PET-OMat-S (machine-learned potential) run on orthorhombic CoNi3B2 [Fmm2, orthorhombic], uniaxial [001] strain of +3% finished: atomic volume = 8.8 Å³ per atom
PBE0+D3(BJ)-ATM run on monoclinic AlGaV2Se8 [C2, monoclinic], under biaxial strain of -1.5% in the (001) plane finished: calculated Eg^dir = 1.560 eV
DFT (PBE) run on Si3Ge5 [Pm] finished: calculated Eg^dir = 0.371 eV
SevenNet-0 (machine-learned potential) run on α-Si3N4 [P31c], -1.5% biaxial strain in the (10-10) plane finished: atomic volume = 10.5 Å³ per atom [observed: unstrained Si3N4 (P31c): volume = 10.49 Å³/atom (diffraction)]
DFT (PBE) run on trigonal Hg2ZnS3 [P3m1, trigonal], with the lattice vectors of Cd2ZnS3 (remark: without LO-TO splitting) finished: highest-frequency Γ mode without LO–TO splitting = 312 cm-1
DFT (PBEsol) run on C1b MnPtSn, under 3 GPa pressure finished: density of states N(E) averaged over approximately EF ± 0.2 eV = 0.594 states/eV per atom, average Fermi velocity = 5.096 10⁵ m/s, spin polarization near the Fermi level = -15.71 %, maximum atom-resolved spin moment = 3.502 μ_B [observed: MnPtSn (cubic half-Heusler, F-43m) at ambient pressure: ordered moment = 3.52 μB (for Mn, 2 K, powder neutron diffraction)]
DFT (r2SCAN) run on KNaSe [F-43m], on the lattice of RbNaSe finished: calculated electronic band gap = 2.28 eV
DFT (PBEsol) run on rhombohedral titanium(III) oxyfluoride (TiOF) [R-3m, rhombohedral], under biaxial strain of -0.5% in the (0001) plane finished: lattice constant a = 3.430 Å, lattice parameter c = 17.46 Å, crystal density = 4.641 g/cc, mean NN distance = 2.091 Å, smallest first-neighbour distance of oxygen = 2.027 Å, maximum first-shell bond length around oxygen = 2.033 Å [observed: unstrained TiOF (rutile, P42/mnm): density = 4.22 g/cm³ (X-ray density, X-ray cell)]
PBE+U run on monoclinic SrCo2Si2O8 [C2, monoclinic] finished: maximum atom-resolved spin moment = 3.070 μ_B
DFT (PBE) run on K6TaNbO16 [C2], -3% biaxial strain in the (001) plane (remark: doubtful) finished: hole effective mass (harmonic mean over directions) = 4.118 m₀
DFT (LDA) run on tetragonal Pb3MgSnS5 [I4mm, tetragonal], +3% (100) biaxial strain, out-of-plane dimension fixed finished: energy relative to the unstrained structure = 16.25 meV atom⁻¹, avg. in-plane stress (+ = tension) = 3.365 GPa
Tersoff (force field) run on trigonal Ge5Si [P-3m1, trigonal], under biaxial strain of -2% in the (0001) plane finished: energy relative to the unstrained structure = 10.90 meV atom⁻¹, avg. in-plane stress (+ = tension) = -4.054 GPa